First-principles data

Pt4AgCu5 in Pmmm / MACE-MPA-0 (machine-learned potential) / mean atomic volume: 14.1 A^3/atom
Ti2ZnN in R-3m, No. 166 / r2SCAN meta-GGA / mean atomic volume: 12.9 A^3/atom
wurtzite gallium nitride, uniaxial [1-100] strain of -2.4% / Tersoff (force field) / mean atomic volume: 11.3 A^3/atom; vs experiment: unstrained GaN (P63mc): volume = 11.52 Å³/atom (diffraction)
NbCo3Si4 in R3, No. 146 / MACE-MPA-0 (machine-learned potential) / mean atomic volume: 12.3 A^3/atom
YAu2Al2 in I4/mmm / r2SCAN+SOC / mean atomic volume: 19.5 A^3/atom
ordered ReSTe0.75Se0.25 in R3m, No. 160 / HISS / mean atomic volume: 20.4 A^3/atom
Fe4Al3 in I4/mmm, No. 139, uniaxial [001] strain of +4.5% / PET-OMat-S (machine-learned potential) / mean atomic volume: 12.6 A^3/atom
BN in F-43m, +2% uniaxial strain along [001] / PET-MAD-S 1.6 (machine-learned potential) / mean atomic volume: 5.9 A^3/atom; vs experiment: unstrained BN (F-43m): volume = 5.91 Å³/atom (diffraction)
ordered Sn0.5Ge0.25Si0.25 in I-42d, No. 122 / GAM / mean atomic volume: 29.7 A^3/atom
YMgAl in P-62m, No. 189 / rev-vdW-DF2 / mean atomic volume: 23.1 A^3/atom
TaNb3AsBi3 in Pmm2, No. 25, uniaxial [010] strain of -2.4% / r2SCAN meta-GGA / mean atomic volume: 21.6 A^3/atom
BeLi2Br4 in I-42m, No. 121 / HSE06 hybrid DFT / mean atomic volume: 26.7 A^3/atom